Simulation summary

crystal; space group; system; expt.; method; remark; result
monoclinic GdBi₁₇Sb₆Se₃₆; Pm; -; -; r2SCAN+rVV10; -; calculated energy gap 0.92 eV
orthorhombic HgSiI₂; Pmma; (301)-oriented surface; -; r2SCAN+rVV10; perhaps lowered by a distortion; E_surf 0.11 J m⁻²
Al2SnS4; I4; -; -; r2SCAN meta-GGA; -; average volume per atom 23.6 Å3/atom
trigonal GeSi₄Br₂; P3̄m1; (101̄0)-oriented surface; -; r2SCAN+D4; -; E_surf 0.83 J m⁻²
orthorhombic CoMn₃MoN₅; Cmc2₁; -; -; r2SCAN meta-GGA; -; calculated energy gap 0.00 eV
tetragonal CsPd₆Te₂; P4/mmm; -; -; r2SCAN+rVV10; -; "calculated density 8.60 g/cc; cohesive energy (E_coh) 3.95 eV per atom; DOS at EF 0.773 per eV per atom"
LaTa2Ru3; R3m; -; -; r2SCAN meta-GGA; -; average volume per atom 18.8 Å3/atom
monoclinic CdBe₃Se₄; P2₁; (401)-oriented surface; -; r2SCAN+rVV10; -; E_surf 0.56 J m⁻²
rhombohedral diyttrium carbide; R3̄m; -; -; DFT (PBEsol); -; formation enthalpy -0.33 eV per atom
tetragonal Pd₅HgP; P4/mmm; -; -; r2SCAN meta-GGA; -; average volume per atom 15.7 Å3/atom
trigonal Pt₂Ti₅N₄; P3̄m1; -; -; DFT-LDA; -; average volume per atom 10.7 Å3/atom
cubic Lu₂NiAl; Fm3̄m; -; -; r2SCAN meta-GGA; -; magnetic moment per atom 0.00 Bohr magnetons per atom
wolframite-type magnesium tungstate; -; -; bulk modulus 144 GPa (single crystal, high-pressure single-crystal diffraction of Macavei and Schulz); r2SCAN meta-GGA; -; bulk modulus B 150 GPa
NaMnFeO4; Pmmn; (010) surface; -; r2SCAN meta-GGA; -; ionization energy 2.02 eV
trigonal Al₃Mo₇N₁₂; P312; -; -; r2SCAN meta-GGA; -; "calculated density 6.98 g/cc; E_compound − E_competing phases 74 meV per atom; cohesive energy (E_coh) 5.70 eV per atom"
orthorhombic tantala; Cmmm; -; Ta2O5 (phase not stated): density 8.2 g/cm³ (printed as specific gravity), cohesive energy 7.16 eV per atom (atomization enthalpy at 298 K, from measured heats, thermochemical cycle); r2SCAN+rVV10; -; "calculated density 6.30 g/cc; E_compound − E_competing phases 156 meV per atom; cohesive energy (E_coh) 7.39 eV per atom"
tetragonal Pd₂AuAl; P4/mbm; (110)-oriented surface; -; r2SCAN meta-GGA; -; work function Φ 4.79 eV
CuVS3; Pnma; -; -; HSE06 with spin-orbit coupling; -; "difference between the direct and fundamental band gaps (HSE06+SOC) 0.08 eV; HSE06 band gap reduction due to spin-orbit coupling 0.00 eV"
trigonal strontium bromide iodide; P3̄m1; -; -; vdW-DF-cx; -; average volume per atom 40.8 Å3/atom
FeOF; Pbam; -; -; r2SCAN+U; -; formation enthalpy -2.12 eV per atom
Ta2Os5Ga2; Cmcm; -; -; r2SCAN meta-GGA; -; "G-modulus 126 GPa; elastic modulus 332 GPa"
rhombohedral Ti₇C₆; R3̄; (123̄2)-oriented surface; -; r2SCAN meta-GGA; -; work function Φ 3.96 eV
orthorhombic ThNbC₂; Pnma; -; -; r2SCAN meta-GGA; -; average volume per atom 15.1 Å3/atom
orthorhombic Ti₂GeSi₃; Pmma; (001)-oriented surface; -; RPBE; -; RPBE molecular adsorption energy of H₂O -0.06 eV
rhombohedral TiVC₂; R3̄m; -; -; r2SCAN meta-GGA; -; formation enthalpy -0.77 eV per atom
orthorhombic zinc germanium nitride; Pna2₁; (110)-oriented surface; -; r2SCAN meta-GGA; -; E_surf 1.80 J m⁻²
monoclinic tin sesquiselenide; C2/m; -; -; r2SCAN+rVV10; -; "calculated density 5.87 g/cc; cohesive energy (E_coh) 3.42 eV per atom; DOS at EF 0.403 per eV per atom"
LiLuHf4Zr15O39; P1; -; -; HSE06 hybrid DFT; -; calculated energy gap 2.13 eV
rhombohedral Sr₂ZnO₂Se; R3m; -; -; r2SCAN meta-GGA; -; formation enthalpy -2.26 eV per atom
monoclinic Sc₄V₆C₉; P2/m; (001)-oriented surface; -; r2SCAN meta-GGA; -; E_surf 1.83 J m⁻²
rhombohedral Zr₉Sn₃C₈; R3̄m; (0001)-oriented surface; -; r2SCAN meta-GGA; -; Ead (intact O₂, r2SCAN) -1.19 eV
cubic Rh₄AuSb₁₂; Im3̄; -; -; r2SCAN meta-GGA; -; average volume per atom 23.9 Å3/atom